Ga3As2Sb (space group Imm2) by GLLB-SC → computed band gap 0.38 eV
low cristobalite (silica), (100) slab, slab thickness = 7.6 Å by HSE06@PBE → computed band gap 7.50 eV; vs measured: bulk SiO2 (phase not stated): band gap 9.0 eV (300 K)
BiSbAs₂O₁₀ (space group P1̄) by PBEsol → computed band gap 1.03 eV
Mo₃WSSe₇ (space group Cm) by HSE06@PBE → computed band gap 1.36 eV
SnSrP (space group P4/nmm) by PW91 → computed band gap 0.00 eV; vs measured: band gap 0 eV (a metal, no gap)
lithium iron arsenide (LiFeAs) (space group P4/nmm) by r2SCAN → computed band gap 0.00 eV
InSc₂GaO₆ (space group R3) by HSE06 → computed band gap 4.91 eV
3R-tungsten disulfide (space group R3m) by HSE06 → computed band gap 1.47 eV; vs measured: optical gap 2.07 eV (3R)
BiSb₃Te₆ (space group Cm), 2D form, 1L by PBE+D3(BJ) → computed band gap 0.80 eV; vs measured: bulk BiSb3Te6 (alloy, R-3m): band gap 0.17 eV (FTIR absorption edge)
(010)-oriented Al₂GaIn₂As₅ surface (space group Cm), slab thickness = 6.2 Å by HSE06@PBE → computed band gap 0.91 eV
InGa3P4 (space group P3m1), (11-20) surface, 7.9 Å film by PBE → computed band gap 1.73 eV
Ru2GeSi (space group P21) by HSE06 (remark: doubtful: the step to a band edge, which was taken from another method's bands, may not hold here) → computed band gap 0.56 eV; vs measured: RuSi0.5Ge0.5 (alloy, P213): band gap 0.2 eV (electrical transport)
Cd₄SO₃ (space group Pm3̄m) by PBEsol → computed band gap 0.00 eV
KO₃Cl (space group Pnma) by PBE → computed band gap 5.48 eV; vs measured: KO3Cl (P21/m): band gap 8.0 eV (reflection and photoemission yield spectra)
MoWTe₄ (space group Pmmn), 2D form, N = 2 layers by HSE06@PBE → computed band gap 1.41 eV
1T-SnSSe, 2D form, N = 4 layers by HSE06@PBE → computed band gap 1.06 eV; vs measured: SnSSe (alloy, P-3m1): band gap 1.59 eV (nanostructure, diffuse reflectance)
MnCo2Ni (space group Pmm2), (110) surface, 6.1 Å film by PBE → computed band gap 0.00 eV
Al4SnGeSi2O14 (space group Cm) by PBE → computed band gap 3.01 eV
CuTlSe2 (space group I-42d) by LDA → computed band gap 0.00 eV
WTi₂Se₃Te₃, 2D form by PBEsol → computed band gap 0.00 eV
ilmenite-type NaNbO3 (space group R-3), (10-11) surface, 8.9 Å film by HSE06+D3(BJ) → computed band gap 5.31 eV; vs measured: bulk NaNbO3 (Pbcm): band gap 3.4 eV (photoconductivity)
Sb₈TeSe₄S₇ (space group Pm) by HSE06@PBE → computed band gap 1.19 eV
(001)-oriented Pt₄Ir surface (space group I4/m), slab thickness = 5.9 Å by PW91 → computed band gap 0.00 eV
(0001)-oriented Bi₂Mg₂Ca surface (space group P3̄m1), slab thickness = 15.2 Å by PW91 → computed band gap 0.65 eV